Calculated properties

We ran HSE06 on SrHfO3 (R-3) and found that its cell volume per atom is 14.8 Å3/atom.
When Li2Mn3O7 (P-1) is calculated with r2SCAN+U, the cell volume per atom is 9.9 Å3/atom.
When NdIn3Al8Sb12 (P1) (no spin) is calculated with HSEsol, the cell volume per atom is 30.3 Å3/atom.
We ran r2SCAN+rVV10 on K2Hg7 (P-3m1) and found that its cell volume per atom is 28.0 Å3/atom.
When ordered Mg0.5Zn0.5Se0.5S0.5 (P3m1) is calculated with r2SCAN, the cell volume per atom is 22.8 Å3/atom.
We ran r2SCAN+rVV10 on ordered Mg0.75Hg0.25Te (P-43m) and found that its cell volume per atom is 33.7 Å3/atom.
When MgCd16Zn7Se16S8 (Pm) is calculated with HSEsol, the cell volume per atom is 24.9 Å3/atom.
We ran r2SCAN on Na2Mg(CO3)2 (R-3) and found that its cell volume per atom is 10.3 Å3/atom. In experiments on it, the volume is 10.54 Å³/atom (diffraction).
When La4NiO8 (Cmmm) is calculated with r2SCAN+U, the cell volume per atom is 13.8 Å3/atom.
When Pt6Cu5In (C2/m) is calculated with r2SCAN, the cell volume per atom is 14.2 Å3/atom.
When RuBe4Cd3Sn8P16 (P1) is calculated with r2SCANh, the cell volume per atom is 21.9 Å3/atom.
When Y3Au4Al7 (C2/m) is calculated with r2SCAN, the cell volume per atom is 19.0 Å3/atom.
We ran r2SCAN+rVV10 on Zr2Ga3 (Fdd2) and found that its cell volume per atom is 17.8 Å3/atom. Experiment gives it a volume of 17.85 Å³/atom (diffraction).
When Sb5Se8 (F-43m) is calculated with r2SCAN+rVV10, the cell volume per atom is 31.1 Å3/atom.
We ran r2SCAN+rVV10 on Cu4S3I (Pmn21) and found that its cell volume per atom is 19.1 Å3/atom.
We ran r2SCAN0 on Y16Al15CrO48 (P-1) and found that its cell volume per atom is 10.1 Å3/atom.
When TiMo3Sb4O4F36 (P1) is calculated with r2SCAN+rVV10, the cell volume per atom is 14.1 Å3/atom.
We ran PBEsol on Ti4MoCo (Cmmm) and found that its cell volume per atom is 14.7 Å3/atom.
When NiPdTe (P4/nmm) is calculated with r2SCAN, the cell volume per atom is 16.9 Å3/atom.
When Ca12BiFe4Al3Zr8Si4O48 (C2) is calculated with r2SCAN+U, the cell volume per atom is 12.6 Å3/atom.
When Ca2VPt7P3 (I-4m2) is calculated with r2SCAN, the cell volume per atom is 16.8 Å3/atom.
We ran r2SCAN on Pt29Sb3 (Pm-3m) (no spin) and found that its cell volume per atom is 15.7 Å3/atom.
We ran PBEsol on Lu2Ni2GaGe3 (Amm2) and found that its cell volume per atom is 16.6 Å3/atom.
We ran r2SCANh on Ag5SiO4 (Pnnm) and found that its cell volume per atom is 14.1 Å3/atom.